DFT results

LDA predicts that NiRu (Pmm2, No. 25) (on the lattice of NiFe) has an electronic DOS in a window of about ±0.2 eV centered on the Fermi energy of 1.056 states/eV per atom. PET-OMat-S (machine-learned potential) predicts that SSeSn (P2/m, No. 10) (remark: doubtful: it includes the strain energy of another functional's geometry) has an E_form of -0.34 eV per atom. GGA-PBEsol gives Cd2HgS3 (I-4m2, No. 119) a mean atomic volume of 25.0 Å3/atom. HSE06@PBE gives gallium nitride (GaN) (-1.5% biaxial strain in the (0001) plane) a calculated E_g (direct) of 3.302 eV. In experiments on unstrained GaN (P63mc), the band gap is 3.4 eV (bulk). r²SCAN predicts that K2LiOs2O6 (R-3) has a largest atomic spin magnetic moment of 0.437 μ_B. MACE-MPA-0+D3(BJ) (machine-learned potential) predicts that As2Bi2GaIn3 (P-4m2, No. 115) has a bulk modulus K of 50 GPa. GGA-PBEsol gives Ni2PdSi8Ti (Cmmm, No. 65) a crystallographic density D_x of 4.735 g/cm^3, a mean nearest-neighbour distance of 2.370 Å, an a-axis length of 7.272 Å, a b of 13.11 Å, a c-axis length of 3.653 Å and an avg. NN distance at the Pd site (8 neighbors) of 2.589 Å. optB88-vdW predicts that C4NbV3 (Cmmm, No. 65) has an electronic DOS in a window of about ±0.2 eV centered on the Fermi energy of 0.507 states/eV per atom. WC gives MgO2Zn (P4/mmm, No. 123) (-0.75% biaxial strain in the (001) plane) a mean atomic volume of 9.5 Å3/atom. GGA-PBEsol predicts that CNTaW (Pmm2, No. 25) has an electronic DOS in a window of about ±0.2 eV centered on the Fermi energy of 0.085 states/eV per atom. r²SCAN predicts that N4TaW3 (Amm2, No. 38) has an electronic DOS in a window of about ±0.2 eV centered on the Fermi energy of 0.438 states/eV per atom. GGA-PBE predicts that molybdenum phosphide (MoP) (P-6m2, No. 187) (-3% biaxial strain in the (10-10) plane) has a mean atomic volume of 14.0 Å3/atom. Experimentally, unstrained MoP (P-6m2) has a volume of 14.35 Å³/atom (diffraction).